Calculated properties

Q: What does DFT (LDA) give for tetragonal bismuth oxide bromide (P4/nmm) (-4.5% biaxial strain parallel to (001), zero out-of-plane strain)?
A: The photon energy at which the absorption coefficient reaches 10 μm⁻¹ is 3.567 eV, the R at 589 nm is 24.01 %, the index of refraction at 589 nm is 2.922, the extinction coefficient k at 589 nm is 0.000, the index of refraction at 193 nm is 1.822 and the extinction coefficient k at 193 nm is 2.369.
In the lab, BiOBr (layered BiOBr, P4/nmm) shows a refractive index of 2.2 (nanostructure, at 1550 nm, in the basal plane, spectral ellipsometry).

Task: estimate the DFT-HSE06 result for ZnBe2S3 (Cc).
Answer: photon energy at which the absorption coefficient reaches 10 μm⁻¹ 5.616 eV, R at 589 nm 15.32 %, index of refraction at 589 nm 2.287, extinction coefficient k at 589 nm 0.000, index of refraction at 193 nm 3.538 and extinction coefficient k at 193 nm 0.673

Task: estimate the DFT-r2SCAN result for InAl5SbAs5 (P3m1) (at p = 1 GPa).
Answer: photon energy at which the absorption coefficient reaches 10 μm⁻¹ 2.906 eV, R at 589 nm 30.43 %, index of refraction at 589 nm 3.459, extinction coefficient k at 589 nm 0.076, index of refraction at 193 nm 1.318 and extinction coefficient k at 193 nm 2.673

Q: What does DFT-r2SCAN give for PbBiSe2F (P4/nmm) (keeping the BaBiSe2F lattice)?
A: The photon energy at which the absorption coefficient reaches 10 μm⁻¹ is 1.305 eV, the R at 589 nm is 50.22 %, the index of refraction at 589 nm is 3.503, the extinction coefficient k at 589 nm is 2.805, the index of refraction at 193 nm is 1.136 and the extinction coefficient k at 193 nm is 1.638.

Task: estimate the GW (G0W0@PBE) result for SnAsS3 (C2/m).
Answer: photon energy at which the absorption coefficient reaches 10 μm⁻¹ 2.424 eV, R at 589 nm 32.43 %, index of refraction at 589 nm 3.645 and extinction coefficient k at 193 nm 2.001

Q: What does r²SCAN0 give for LaLu2TaO7 (Cmcm) (biaxially strained by +1.5% in the (001) plane)?
A: The photon energy at which the absorption coefficient reaches 10 μm⁻¹ is 6.866 eV, the R at 589 nm is 10.56 %, the index of refraction at 589 nm is 1.963, the extinction coefficient k at 589 nm is 0.000, the index of refraction at 193 nm is 2.441 and the extinction coefficient k at 193 nm is 0.006.

Q: What does DFT-r2SCAN give for Zn2SeS (Pmc21)?
A: The photon energy at which the absorption coefficient reaches 10 μm⁻¹ is 3.834 eV, the R at 589 nm is 20.12 %, the index of refraction at 589 nm is 2.627, the extinction coefficient k at 589 nm is 0.001, the index of refraction at 193 nm is 2.438 and the extinction coefficient k at 193 nm is 1.766.

Task: estimate the DFT-PBEsol result for MgZnAl4O8 (Amm2).
Answer: photon energy at which the absorption coefficient reaches 10 μm⁻¹ 5.493 eV, R at 589 nm 9.785 %, index of refraction at 589 nm 1.910, extinction coefficient k at 589 nm 0.000, index of refraction at 193 nm 2.180 and extinction coefficient k at 193 nm 0.242

Task: estimate the DFT-PBEsol result for Mg4ZnHgAs4 (P3m1).
Answer: photon energy at which the absorption coefficient reaches 10 μm⁻¹ 1.381 eV, R at 589 nm 45.46 %, index of refraction at 589 nm 4.589, extinction coefficient k at 589 nm 1.555, index of refraction at 193 nm 0.870 and extinction coefficient k at 193 nm 2.380

Task: estimate the DFT-r2SCAN result for α-tungsten(VI) oxide (P4/ncc) (+0.75% [001] uniaxial strain).
Answer: photon energy at which the absorption coefficient reaches 10 μm⁻¹ 2.296 eV, index of refraction at 589 nm 2.995, index of refraction at 193 nm 1.236 and extinction coefficient k at 193 nm 1.121
When unstrained WO3 (P21/c) is measured, the refractive index is 2.3.

Q: What does DFT-HSE06 give for Ga6As3P2Sb (Cm) (+3% [001] uniaxial strain)?
A: The photon energy at which the absorption coefficient reaches 10 μm⁻¹ is 1.772 eV, the R at 589 nm is 41.39 %, the index of refraction at 193 nm is 1.377 and the extinction coefficient k at 193 nm is 2.769.

Task: estimate the DFT-PBEsol result for SrPbGeSe4 (Ama2) (+3.6% shear strain between [100] and [010]).
Answer: photon energy at which the absorption coefficient reaches 10 μm⁻¹ 1.928 eV, R at 589 nm 38.20 %, index of refraction at 589 nm 4.107, extinction coefficient k at 589 nm 0.706, index of refraction at 193 nm 1.566 and extinction coefficient k at 193 nm 2.101